First-principles data

MgS [F-43m]
functional: evGW@r2SCAN
theoretical largest eigenvalue gap in the neighborhood of the Fermi level: 5.630 eV
theoretical ε(lowest unoccupied) − ε(highest occupied): 5.630 eV

AgCu₂PS₄ [Pmn2₁, no. 31], Sb replacing P, site fraction 1/4
functional: HSE06
theoretical largest eigenvalue gap in the neighborhood of the Fermi level: 1.895 eV
theoretical ε(lowest unoccupied) − ε(highest occupied): 1.895 eV

tetragonal BaTiO3 [P4mm]
functional: HSE06
theoretical largest eigenvalue gap in the neighborhood of the Fermi level: 3.350 eV
theoretical ε(lowest unoccupied) − ε(highest occupied): 3.350 eV
measured: band gap 3.3 eV (n-type)

BaCa₂As₂O₈ [R3̄, no. 148], neutral As vacancy, 26 atoms per supercell
functional: HSE06
remark: doubtful: the cell, or its vacuum, may be too small for this result
theoretical largest eigenvalue gap in the neighborhood of the Fermi level: 3.053 eV
theoretical ε(lowest unoccupied) − ε(highest occupied): 3.053 eV
largest atomic spin magnetic moment: 0.583 Bohr magnetons

RbTlIn₂Cl₄ [P2/m, no. 10]
functional: LDA
theoretical largest eigenvalue gap in the neighborhood of the Fermi level: 2.106 eV
theoretical ε(lowest unoccupied) − ε(highest occupied): 2.106 eV

La₂FeSnO₆ [R3̄, no. 148]
functional: HSE12s
remark: not the ground state; doubtful
theoretical largest eigenvalue gap in the neighborhood of the Fermi level: 3.426 eV

Rb₃NiF₇ [P4/mbm, no. 127]
functional: r2SCAN50
theoretical largest eigenvalue gap in the neighborhood of the Fermi level: 7.379 eV
theoretical ε(lowest unoccupied) − ε(highest occupied): 7.379 eV

GaBP₂ [P4̄m2, no. 115], Bi replacing P, site fraction 1/16
functional: SCAN+rVV10
theoretical largest eigenvalue gap in the neighborhood of the Fermi level: 0.311 eV
theoretical ε(lowest unoccupied) − ε(highest occupied): 0.311 eV

InGa₅P₆ [Pm, no. 6], neutral Ga vacancy (site 2 of 5), 24 atoms per supercell
functional: PBEsol
theoretical largest eigenvalue gap in the neighborhood of the Fermi level: 1.064 eV
theoretical ε(lowest unoccupied) − ε(highest occupied): 0.000 eV

Ga8PGeAs5Sb [P1], far pair
functional: r2SCAN
remark: doubtful
theoretical largest eigenvalue gap in the neighborhood of the Fermi level: 0.452 eV

vacancy-ordered double perovskite cesium hexabromotellurate(IV), O replacing Br, site fraction 1/24
functional: r2SCAN
theoretical largest eigenvalue gap in the neighborhood of the Fermi level: 1.983 eV
theoretical ε(lowest unoccupied) − ε(highest occupied): 0.000 eV
measured: undoped Cs2TeBr6 (Fm-3m): optical gap 2.68 eV (powder, UV-visible absorption)

ordered In₀.₅Al₀.₅As₀.₂₅Sb₀.₇₅ [Pm, no. 6], Ga replacing In (next to 4 Sb), site fraction 1/8
functional: r2SCAN0
theoretical largest eigenvalue gap in the neighborhood of the Fermi level: 1.390 eV
theoretical ε(lowest unoccupied) − ε(highest occupied): 1.390 eV